{"formula": "Mn4Ni15Pd", "sg": "P4/mmm, tetragonal", "xc": "r2SCAN + SOC", "magnetocrystalline anisotropy energy per unit volume [MJ/m³]": -0.22, "E_MCA [meV per magnetic atom]": -0.017}
{"formula": "TlV4O10", "sg": "P-1, triclinic", "observed": "TlV4O10 (C2/m): volume 13.49 Å³/atom (diffraction)", "xc": "r2SCAN+U", "volume per atom [Å^3/atom]": 13.6}
{"formula": "Ge3As2Te6", "sg": "R3m, rhombohedral", "case": "valence-band holes", "xc": "HSE06 + SOC", "Seebeck coefficient (1e+21 cm⁻³ doping, 900 K) [μV/K]": 44}
{"formula": "tetragonal ZnSnAs2(100) grown on tetragonal CdSnAs2(100), fit 2", "xc": "r2SCAN+rVV10", "remark": "not checked against measurements", "valence band offset Ev(ZnSnAs2) − Ev(CdSnAs2) [eV]": 0.11}
{"formula": "BaRhGe3", "sg": "I4mm, tetragonal", "xc": "r²SCAN", "lowest bulk plasmon energy [eV]": 12.28, "width of the energy range where the principal components of Re ε differ in sign [eV]": 0.00}
{"formula": "La3AuGeS7", "sg": "P63, hexagonal", "case": "197Au Mössbauer spectroscopy", "xc": "r²SCAN", "Au quadrupole splitting [mm/s]": 3.86, "electric field gradient Vzz at Au [×10²¹ V/m²]": 36.4, "EFG asymmetry (Au)": 0.00}
{"formula": "PdAu2Zn2", "sg": "R-3m, rhombohedral", "xc": "r²SCAN", "electric field gradient Vzz at Au [×10²¹ V/m²]": -0.83, "EFG asymmetry (Au)": 0.01}
{"formula": "Ba2ZnSi2O7", "sg": "C2/c, monoclinic", "case": "La_Ba, under the most favorable growth conditions for the defect", "xc": "r2SCAN with HSE06 band edges", "remark": "further charges may be stable", "defect formation enthalpy with the Fermi energy at midgap [eV]": 0.00}
{"formula": "RaMnSbF", "sg": "P4/nmm, tetragonal", "xc": "r²SCAN", "Neel temperature [K]": 187, "magnetic transition temperature (MFA) [K]": 737, "energy span of the magnon dispersion [meV]": 82, "spin-wave velocity along the fastest direction [km s⁻¹]": 24}
{"formula": "Sc2IrCuGa4", "sg": "Amm2", "xc": "r²SCAN", "electric field gradient Vzz at Ir [×10²¹ V/m²]": 12.6, "EFG asymmetry (Ir)": 0.18, "absolute value of eQV_zz/h at the iridium nucleus [MHz]": 248, "highest NQR transition frequency for Ir [MHz]": 125}
{"formula": "Tl2CrNp2S6", "sg": "C2/m, monoclinic", "xc": "r2SCAN+rVV10", "VBM-referenced center of mass of the occupied Tl 6s partial DOS [eV]": -5.05, "VBM-referenced center of mass of the occupied Cr 3d partial DOS [eV]": -2.79, "VBM-referenced center of mass of the occupied Np 5f partial DOS [eV]": -1.00, "VBM-referenced center of mass of the occupied S 3p partial DOS [eV]": -3.16}
{"formula": "BaCa2Sb2", "sg": "P-3m1, trigonal", "xc": "r2SCAN + SOC", "remark": "The undoped crystal's own electrons and holes change the coefficient by 10 μV/K or more up to 10¹⁸ per cm³ at 900 K, and the second set's often at heavier doping and lower temperature too. Those values hang on the gap, and on giving electrons and holes the same relaxation time. r2SCAN usually makes a gap too narrow. HSE06 gives these bands a gap of 1.62 eV", "undoped thermopower at 600 K with ∇T along a [μV/K]": -874, "intrinsic c-axis thermopower at 600 K [μV/K]": -177}
{"formula": "Sc6AuAs2Se3", "sg": "C2/m, monoclinic", "xc": "r²SCAN", "electric field gradient Vzz at Au [×10²¹ V/m²]": -23.0, "EFG asymmetry (Au)": 0.34, "absolute value of eQV_zz/h at the gold nucleus [MHz]": 305, "highest NQR transition frequency for Au [MHz]": 155}
{"formula": "RbIO2F2", "sg": "Pca21, orthorhombic", "xc": "r²SCAN", "upper bound on the polarization switching barrier [meV per atom]": 98.0, "polar double-well depth (upper bound) [meV per atom]": 98.0, "upper bound on the ideal switching field [MV/cm]": 38.1}
{"formula": "rhombohedral LaAlO3", "case": "Ca_La-Mg_Al associate", "xc": "HSE06", "remark": "a level of Ca_La–Mg_Al may be missing; shallow levels aren't counted", "q_min (most negative stable charge) [e]": -2}
{"formula": "Ca(OH)Cl", "sg": "P63mc, hexagonal", "case": "V_H", "xc": "r2SCAN with HSE06 band edges", "zero-phonon line (ZPL) for electron capture at q = 0 [eV]": 4.10}
{"formula": "Sr2PtCu2", "sg": "Immm", "xc": "r²SCAN", "electric field gradient Vzz at Pt [×10²¹ V/m²]": -30.5, "EFG asymmetry (Pt)": 0.04}
{"formula": "beta-Ga2O3", "sg": "C2/m, monoclinic", "case": "Hf_Ga-V_O associate", "xc": "HSE06", "magnetic moment (q = +1) [μ_B]": 0}
{"formula": "alpha-quartz GeO2", "sg": "P3121, trigonal", "case": "F_O-P_Ge associate", "xc": "HSE06", "remark": "F_O–P_Ge(0) has rearranged away from the named sites; the host may rearrange around P_Ge(-1)", "binding energy Eb (Fermi level at the conduction band minimum, isolated defects minus complex) [eV]": 0.14}
{"formula": "Ni2IrB", "sg": "Cmcm, orthorhombic", "xc": "r²SCAN", "electric field gradient Vzz at Ir [×10²¹ V/m²]": 7.76, "EFG asymmetry (Ir)": 0.16}
{"formula": "monolayer BiOI stacked on monolayer GaGeTe", "xc": "HSE06 with a spin-orbit shift", "theoretical band gap of GaGeTe [eV]": 1.585, "theoretical band gap of BiOI [eV]": 1.938}
{"formula": "amorphous TiO2", "case": "P on Ti's site, mean over sites", "xc": "HSE06", "remark": "this method failed its lab check; a learned potential made the glass; the carrier often lies away from the defect", "ε(-/0) − Ev [eV]": 3.58, "Ec − ε(-/0) [eV]": 0.66, "ε(-/+) − Ev [eV]": 3.51, "Ec − ε(-/+) [eV]": 0.73}
{"formula": "C14H14MnN10", "sg": "P-1, triclinic", "xc": "r2SCAN + SOC", "magnetocrystalline anisotropy energy per unit volume [MJ/m³]": 0.0021, "E_MCA [meV per magnetic atom]": 0.0049}
{"formula": "Zr4IrPd3", "sg": "Pm", "case": "193Ir Mössbauer spectrum", "xc": "r²SCAN", "Ir quadrupole splitting [mm/s]": 3.36, "electric field gradient Vzz at Ir [×10²¹ V/m²]": 21.7, "EFG asymmetry (Ir)": 0.07}